[rev-vdW-DF2] rhombohedral Tm in R-3m (remark: 4f moments left out): net magnetization = 0.00 μ_B/atom [experimental value: Tm (P63/mmc): saturation moment per atom = 7.14 μB]
[r2SCAN+U] Cu2NiTeO6 in I212121: calculated density = 6.24 g/cm³, formation energy ΔEcp relative to the most competing phases = 15 meV per atom
[r2SCAN+rVV10] monoclinic Ba4SI3 in P2/c: absolute reflectance anisotropy between polarizations at 1550 nm = 12 points
[HSE06+D3] rhombohedral SbAsTe3 in R3m: mean atomic volume = 27.9 Å^3/atom
[Boltzmann equation in the hybrid HSE06] orthorhombic SrGaP in Pnma: off-diagonal share of the lattice thermal conductivity at room temperature in an HSE06 BTE calculation = 3.32 %, mean relative phonon linewidth at room temperature (BTE, HSE06) = 2.05 %
[r²SCAN] FeIr in R-3m: maximum on-site magnetic moment = 3.07 μ_B, spontaneous magnetization = 0.00 T, modulus of the electron spin polarization P(EF) = 0.00 %, energy of the lowest non-ferromagnetic order relative to the ferromagnetic state = -116 meV per magnetic atom
[r²SCAN] Ta3O7F in Cmmm: ΔHf = -3.16 eV/atom
[r2SCAN's bands fitted to HSE06's (with spin-orbit coupling)] rhombohedral Lu6WO12 in R-3, temperature: 900, bands: hse06, carriers: electrons, doping: 19: band gap used in the calculation (HSE06 with spin-orbit coupling) = 4.39 eV
[r²SCAN] rhombohedral Bi3MgO6 (11-20) in R-3: WF = 4.71 eV
[r²SCAN] rhombohedral Mg2IrCu3 (02-21) in R-3m: surface formation energy = 1.58 J/m²
[r²SCAN] monoclinic SrP3 in C2/m: bulk modulus B0 = 51 GPa
[Boltzmann equation in r2SCAN+U] Cr2SnSeO8 in Cmmm (remark: without scattering by spins): ratio of κph along the most conductive direction to that along the least conductive (300 K, Boltzmann equation, r²SCAN+U) = 2.02, lowest directional κL at room temperature (r2SCAN+U, phonon BTE) = 18.38 W m-1 K-1, average lattice thermal conductivity at room temperature (r2SCAN+U) = 27.8 W m-1 K-1
[HSE] perovskite RbUO3: calculated electronic band gap = 3.73 eV
[r²SCAN] cuprostibite (Cu2Sb): ΔHf = 0.03 eV/atom [experimental value: formation enthalpy = -12.6 kJ/mol (γ)]
[r²SCAN] tetragonal Ca3Fe2Zr2SiO12 in I41/acd (remark: without LO-TO splitting): ω_max(Γ) = 948 cm^-1
[r2SCAN, harmonic] tetragonal CsMg4P3 in P4/mmm, element: Mg: r2SCAN frequency of the lowest optical mode at Γ (negative values denote imaginary frequencies) = 41 cm^-1, ω_max(Γ) (r2SCAN, no LO-TO splitting) = 364 cm^-1, lowest cell-doubling phonon frequency (r2SCAN, negative if imaginary) = 28 cm^-1, largest imaginary phonon frequency (r2SCAN, given as negative, 0 if none) = 0 cm^-1, max. phonon freq. (r2SCAN) = 411 cm^-1, ⟨ωph⟩ (r2SCAN) = 216 cm^-1
[r2SCAN+U] monoclinic V3(P2O7)2 in P21/c: elastic shear modulus = 47 GPa, E-modulus = 117 GPa
[r²SCAN] Y4Ga2O in Cmce: bulk modulus B0 = 77 GPa
[HSE] orthorhombic SrLaInO4 in Pca21: net magnetization = 0.00 μ_B/atom
[r²SCAN] monoclinic Tb2Cr2C3 in C2/m (remark: 4f moments left out): maximum on-site magnetic moment = 0.77 μ_B, spontaneous magnetization = 0.00 T, modulus of the electron spin polarization P(EF) = 0.00 %, energy of the lowest non-ferromagnetic order relative to the ferromagnetic state = -9 meV per magnetic atom
[rev-vdW-DF2] rhombohedral Bi2SeS2 in R-3m: calculated density = 6.85 g/cm³, formation energy ΔEcp relative to the most competing phases = 35 meV per atom
[HSE] chalcopyrite CdSiAs2: electron complexity factor (HSE06) = 0.9, me* (HSE06, lightest direction) = 0.09 m_0, me* (HSE06, heaviest direction) = 0.10 m_0, min[E_CB2(k) − E_CB1(k)] for k near the CBM (HSE06) = 0.14 eV, assured HSE06 conduction-band complexity factor = 0.9, assured DOS mass md* for electrons from HSE06 = 0.09 m_0
[r²SCAN] orthorhombic Pr2Ga2Ge (130) in Immm: surface formation energy = 0.78 J/m²
[HSE] orthorhombic LaRhS3 in Pnma: calculated lowest direct bandgap = 1.27 eV
[r2SCAN, from the Fermi surface] cubic TaNb3 in Fm-3m: ⟨ωp⟩ = 8.83 eV
[r2SCANh] triclinic Hf3SnO8 in P1: mean atomic volume = 11.6 Å^3/atom
[HSE] chalcopyrite CdSnAs2, temperature: 300 (remark: k-mesh untested): maximum directional lattice thermal conductivity κ_lat at room temperature (BTE with HSE06 force constants) = 9.45 W m-1 K-1, isotropic average of κl at room temperature in the absence of isotopic disorder (HSE06 Boltzmann transport calculation) = 9.52 W m-1 K-1, BTE-calculated a-axis lattice thermal conductivity κL at room temperature at the HSE06 level = 9.38 W m-1 K-1, lattice contribution to the thermal conductivity along b at room temperature (Boltzmann transport, HSE06 hybrid functional) = 9.38 W m-1 K-1, c-axis lattice thermal conductivity at room temperature from the Boltzmann transport equation with HSE06 = 9.45 W m-1 K-1 [experimental value: thermal conductivity = 7.5 W/(m K) (polycrystal, 300 K), thermal conductivity = 4 W/(m K) (chalcopyrite, 300 K)]
[Boltzmann equation in PET-OMat, on a structure that the potential relaxed and DFT didn't] rhombohedral ZnTiF6 in R-3, temperature: 300: κC/(κP + κC) at room temperature (phonon BTE, ML potential) = 21.24 %, four-phonon scattering fraction for heat-carrying phonons at room temperature (BTE, MLIP) = 23.7 %, mean free path above which phonons carry half of the heat at room temperature (Boltzmann transport, machine-learned potential) = 2.7 nm, κ_lat (a axis, 300 K, MLIP-BTE) = 1.93 W m-1 K-1, κ_lat along the b axis at room temperature from the phonon Boltzmann equation with a machine-learned potential = 1.93 W m-1 K-1, lattice thermal conductivity κL in the c direction at room temperature from the phonon BTE with a machine learning interatomic potential = 2.40 W m-1 K-1
[Boltzmann equation in PET-OMat, on a structure that the potential relaxed and DFT didn't] orthorhombic CaV3O7 in Pnma, temperature: 300, grain: 20: orientationally averaged lattice thermal conductivity κ_lat with grain-boundary scattering (d = 20 nm, T = 300 K, ML potential, BTE) = 2.09 W m-1 K-1
[Boltzmann equation in r2SCAN] tetragonal CuHg2AlS4 in I-4: relative coherence contribution to the lattice thermal conductivity at room temperature (BTE, r2SCAN) = 13.77 %, κL anisotropy (max/min) at room temperature from the r²SCAN phonon BTE = 1.02, lattice contribution to the thermal conductivity along the least conducting axis at room temperature, calculated by solving the BTE with the r²SCAN functional = 0.85 W m-1 K-1, r2SCAN Boltzmann-equation mean phonon linewidth relative to frequency at room temperature = 4.69 %, direction-averaged lattice contribution to the thermal conductivity at room temperature from Boltzmann transport theory at the r2SCAN level = 0.86 W m-1 K-1
[r2SCAN+rVV10] orthorhombic Ca3In4Sn in Cmcm: elastic shear modulus = 23 GPa, E-modulus = 59 GPa
[r²SCAN] triclinic CuVF6 in P-1: mean atomic volume = 12.1 Å^3/atom